Simulation summary

With PBE, we obtain for gamma′-Fe<sub>4</sub>C (#221) a C<sub>44</sub> of 26.64 GPa and a highest spin magnetic moment among all atomic sites of 3.036 Bohr magnetons. With PBE+D3(BJ), we obtain for trigonal Se (uniaxially strained by +1.6% along [11-20]) a volume of 24.6 Å³ per atom. Experimentally, unstrained Se (P3221) has a volume of 27.10 Å³/atom (diffraction). Calculations on trigonal HfTaMoC<sub>3</sub> (#156) ([1-100]–[11-20] shear strain: +1.5%) with MACE-MPA-0 (machine-learned potential) yield a total energy per atom referenced to zero strain of 1.476 meV per atom and a shear stress component of 2.786 GPa. With rev-vdW-DF2, we obtain for FeZnTe2 (P-4m2) (+3.6% uniaxial strain along [110]) a highest spin magnetic moment among all atomic sites of 2.726 Bohr magnetons, a total energy per atom referenced to zero strain of 1.960 meV per atom and a uniaxial stress (tension positive) of 0.750 GPa. With PBE, we obtain for a sheet of WMo<sub>2</sub>S<sub>6</sub> an IP of 5.87 eV. With rSCAN, we obtain for In3PAs2 (P3m1) (remark: doubtful: so small a gap may close between the k-points) a calculated band gap of 0.07 eV. When In3PAs2 (alloy, F-43m) is measured, the band gap is 0.7 eV (0 K, transmission edge and photoluminescence). Calculations on Heusler MnRh2Sn (Fm-3m) with PET-OMat-S (machine-learned potential) yield a lowest zone-centre optic mode frequency (negative when imaginary) of 143.3 cm-1. With PET-OMat-S+D3(BJ) (machine-learned potential), we obtain for Hg2SeTe (P-4m2) (+5.4% shear strain between [110] and [001]) a total energy per atom referenced to zero strain of 3.527 meV per atom and a shear stress component of 0.751 GPa. With PBE, we obtain for hexagonal YFeCo<sub>3</sub>C (#191) a highest spin magnetic moment among all atomic sites of 2.690 Bohr magnetons. Calculations on monoclinic InGa<sub>3</sub>P<sub>3</sub>As (#8) ((001) in-plane biaxial strain of -3%) with LDA yield a directionally averaged hole effective mass (harmonic mean) of 0.146 mₑ. With PET-OMat-S (machine-learned potential), we obtain for Li2ZnTiO4 (P-6m2) a polycrystalline shear modulus in the Voigt-Reuss-Hill approximation of 40.76 GPa, an E<sub>VRH</sub> of 109.1 GPa, a C<sub>11</sub> of 170.0 GPa, a C<sub>12</sub> of 131.8 GPa, a C<sub>13</sub> of 60.01 GPa and a C<sub>33</sub> of 178.9 GPa. Calculations on cubic Li<sub>2</sub>CuSb (#216) ((001) in-plane biaxial strain of -1%) with PBEsol yield a calculated lowest direct bandgap of 1.085 eV. With WC, we obtain for LiSbOSe (R3m) a formation energy of -0.94 eV/atom. Calculations on cubic K<sub>2</sub>SeBr<sub>6</sub> (#225) (uniaxially strained by +2% along [111]) with HSE06@PBE yield a calculated lowest direct bandgap of 2.748 eV. Calculations on alpha-GaPO<sub>4</sub> (#152) with PBE (remark: doubtful: the differences between the cells may be largely numerical noise or rounding) yield a CBM effective mass of 0.52 mₑ. Calculations on orthorhombic Sn<sub>2</sub>GeSiO<sub>8</sub> (#65) with PBEsol yield a lattice parameter a of 6.362 Å, a unit-cell parameter b of 6.491 Å, a lattice parameter c of 6.021 Å, a D<sub>calc</sub> of 6.226 g/cm^3, an average nearest-neighbour interatomic distance of 1.865 Å and a minimum first-shell coordination distance d<sub>min</sub> of O of 1.787 Å. With PBE, we obtain for tetragonal La<sub>2</sub>FeAlO<sub>6</sub> (#123) an average DOS within approximately ±0.2 eV of the Fermi level of 0.268 states/eV per atom and a spin polarisation near the Fermi level of -56.74 %. Calculations on hexagonal MoP (#187) (under 10 GPa) with PBE yield a volume of 13.9 Å³ per atom. In the lab, MoP (P-6m2) at ambient pressure shows a volume of 14.35 Å³/atom (diffraction). With PBEsol, we obtain for orthorhombic TaMoN<sub>2</sub> (#44) a volume of 10.2 Å³ per atom. With PBEsol, we obtain for orthorhombic Ti<sub>2</sub>GeO<sub>6</sub> (#21) (uniaxially strained by +2.4% along [100]) (remark: without LO-TO splitting) a maximum zone-center phonon frequency (no LO-TO splitting) of 993 cm-1. With PBEsol+U, we obtain for TiSiO4 (P2) (-1.2% uniaxial strain along [010]) a CBM effective mass of 1.82 mₑ. Calculations on orthorhombic InAlPAs (#25) (uniaxially strained by -1% along [100]) with PBE yield a directionally averaged hole effective mass (harmonic mean) of 0.190 mₑ. With r2SCAN, we obtain for cubic LiI (#225) a volume of 26.9 Å³ per atom. Measurements on it find a volume of 27.00 Å³/atom (diffraction). With PBEsol, we obtain for cubic perovskite BaZrO<sub>3</sub> a D<sub>calc</sub> of 6.265 g/cm^3, an average nearest-neighbour interatomic distance of 2.266 Å, a lattice parameter a of 4.185 Å and a ⟨d<sub>NN</sub>⟩ (Ba site, 12-fold coordination) of 2.959 Å. When BaZrO3 (Pm-3m) is measured, the density is 6.24 g/cm³ (cubic perovskite) and a = 4.193 Å (polycrystal, X-ray diffraction). With MACE-MPA-0 (machine-learned potential), we obtain for cubic PdCuCoSn (#216) (under 5 GPa) a volume of 14.5 Å³ per atom. With PBEsol, we obtain for Li2PbSbBi (P4mm) a volume of 27.8 Å³ per atom. With SevenNet-l3i5 (machine-learned potential), we obtain for cubic Fe<sub>3</sub>ZnC (#221) a volume of 10.7 Å³ per atom. With vdW-DF-cx, we obtain for a sheet of WMoS<sub>4</sub> (-2% in-plane uniaxial strain perpendicular to the shortest lattice vector) a calculated band gap of 1.77 eV. With PBEsol, we obtain for O3-NaCoO<sub>2</sub> (#166) (uniaxially strained by -1.5% along [0001]) an average lateral strain of 0.286 %. With LDA, we obtain for C15 ZrZn2 (Fd-3m) (at 2.5 GPa) a calculated band gap of 0.00 eV. In the lab, ZrZn2 (cubic Laves, MgCu2 type, Fd-3m) at ambient pressure shows a band gap of 0 eV (a metal, no gap). Calculations on trigonal TaNbVN<sub>3</sub> (#156) ((0001) in-plane biaxial strain of +2.4%) with SevenNet-0 (machine-learned potential) yield a volume of 10.9 Å³ per atom. With PBE, we obtain for Al2CS (R-3m) (-0.5% uniaxial strain along [1-100]) a calculated band gap of 0.00 eV.